Computed values

rock-salt MgS, temperature: 300, mass of: S, mass: 79.0 | Boltzmann equation in r2SCAN, with S's mass set to 79 | off-diagonal share of the phonon thermal conductivity at 300 K from r2SCAN Boltzmann transport with one atomic species assigned a different mass 0.68 % | r2SCAN BTE 4ph share of heat-carrying phonon scattering at T = 300 K with mass substitution on one element 18.1 % | phonon mean free path at 50% cumulative lattice thermal conductivity at 300 K (BTE, r2SCAN, one element's mass changed) 71.5 nm | r2SCAN phonon thermal conductivity in the a direction at 300 K from Boltzmann transport theory with one element's mass artificially altered 15.97 W/m·K | κ_L along b at 300 K (r2SCAN, phonon BTE, modified mass for one element) 15.97 W/m·K | lattice thermal conductivity along the c axis at 300 K (BTE, r2SCAN, one element's mass modified) 15.97 W/m·K
AgCd2InSe4 (space group Pmn21, No. 31) | r2SCAN+rVV10 | shear modulus G 13 GPa | Young's modulus (Y) 36 GPa
Pd3AgBi (space group P21/m, No. 11) | r2SCAN+rVV10 | ΔH_f -0.19 eV/atom
MgTi3N4 (space group R-3m, No. 166), spin-orbit: if heavy | linear response in r2SCAN | total EPC strength 0.70
KCuZrSe3 (space group Cmcm, No. 63) | DFT (r2SCAN) | V/N 24.3 Å³/atom
Sc3InS6 (space group I41/amd, No. 141) | DFT (r2SCAN) | net magnetization 0.00 μB per atom
In3Te2 (space group R-3m, No. 166) | G0W0 from r2SCAN | hot-electron lifetime at 2 eV (G0W0) 10.9 fs | inelastic mean free path (IMFP) of 2 eV electrons from G₀W₀ 9.6 nm | inelastic mean free path (IMFP) of 5 eV electrons from G₀W₀ 2.3 nm | G0W0 hole lifetime at 2 eV 8.8 fs | hot-hole inelastic mean free path λ_h at 2 eV from one-shot GW 5.2 nm
La2TiO5 (space group Pnma, No. 62) | DFT (r2SCAN) | calculated band gap E_g 3.84 eV
InPS4 (space group I-4, No. 82) | hybrid DFT (HSE06) | calculated smallest direct band-gap energy E_g,dir 3.68 eV | bandgap calculated with spin–orbit coupling (SOC) 3.58 eV | calculated density 2.98 g/cc | decomposition energy (negative if stable) -16 meV/atom [observed: band gap 3.44 eV, density 3.177 g/cm³ (tetragonal, calculated from X-ray cell)]
(021) TbNiIn2 surface (space group Cmcm, No. 63), no spin | r2SCAN+rVV10 | surface formation energy 1.37 J/m²
Y3GaTe2 (space group Immm, No. 71) | DFT (r2SCAN) | shear modulus G 35 GPa | Young's modulus (Y) 89 GPa
ScBC (space group P63/mmc, No. 194) | phonons alone in r2SCAN, at 300 K | electron MFP at 300 K (r²SCAN, incl. SOC correction if any) 31.1 nm | phonon-limited electrical resistivity at 300 K (r2SCAN, including any spin-orbit correction) 6.45 μΩ·cm